Calculated properties

We ran PBE on TiSiO₄ in C2, #5 and found that its a is 9.227 Å, its lattice constant b is 5.289 Å and its c lattice constant is 9.289 Å. We ran HSE06@PBE on BiSbSeTe2 in Pm and found that its computed electronic band gap is 0.21 eV. We ran PBEsol on a (001) film of WSi2 (about 12 Å thick, with As for the outermost Si) and found that its average DOS within approximately ±0.2 eV of the Fermi level is 0.669 states/eV per atom. When the (001) surface of Sb2O3 in Pccn (5.4 Å film) is calculated with MACE-MPA-0 (machine-learned potential), the E_surf is 0.57 J m⁻². We ran PET-OMat-S (machine-learned potential) on CdSnSb2 in R3m (remark: without LO-TO splitting) and found that its top zone-centre optical mode is 173 cm⁻¹. We ran PBEsol on LiCaN in Pnma, #62 and found that its ΔE_f is -0.75 eV per atom. In the lab, it shows a formation enthalpy of -217 kJ/mol (powder, high-temperature oxide melt drop solution calorimetry). We ran PBE on a neutral Li interstitial in Si2CGe in P-4m2 (32-atom cell, from the pure elements) (remark: doubtful: it includes the strain energy of another functional's geometry) and found that its defect formation enthalpy ΔH_f is 0.60 eV. We ran HSEsol on CaCdBr₄ in C2/m, #12 and found that its computed E_g^dir is 4.144 eV.